DFT results

YThB4C2 (space group Pmm2); GGA-PBEsol; net magnetization 0.00 μ_B/atom
Bi2BaSb (space group P4/mmm); r2SCAN+rVV10; enthalpy of formation -0.55 eV atom⁻¹
Na10K11Cl21 (space group Imm2); r2SCAN+rVV10; εs 7.5
MnBaAsF (space group P4/nmm); r²SCAN; conduction-band density of states effective mass 5.53 mₑ; m*e along the lightest axis 1.98 mₑ; largest principal value of the conduction-band effective mass tensor 13.31 mₑ; splitting between the lowest and next conduction bands at the conduction band minimum 0.00 eV; DOS effective mass md* for holes 3.40 mₑ; hole effective mass in the lightest direction 0.48 mₑ
ZnPt5Mg4Ge5 (space group Pnma); r²SCAN; enthalpy of formation -0.58 eV atom⁻¹
NbOCl2 (space group Fddd); r2SCAN+rVV10; calculated EP at the smallest direct gap 0.01 eV
YOI (space group P4/nmm); r2SCAN+rVV10; mean atomic volume 23.6 Å3/atom
RbIO3 (space group R3m); G0W0 with spin-orbit coupling; calculated band-gap energy 4.89 eV [measured: band gap = 4.0 eV (powder)]
LaBa2SbO6 (space group R-3); HSE06; calculated band-gap energy 5.86 eV
MoCsAsO6 (space group Ima2); r²SCAN; enthalpy of formation -1.86 eV atom⁻¹
Lu2PtHg (space group Fm-3m); r²SCAN; calculated band-gap energy 0.00 eV
Sr2WO5 (space group C2/m), no spin; r²SCAN; D_calc 6.73 g/cc; cohesive energy 6.19 eV atom⁻¹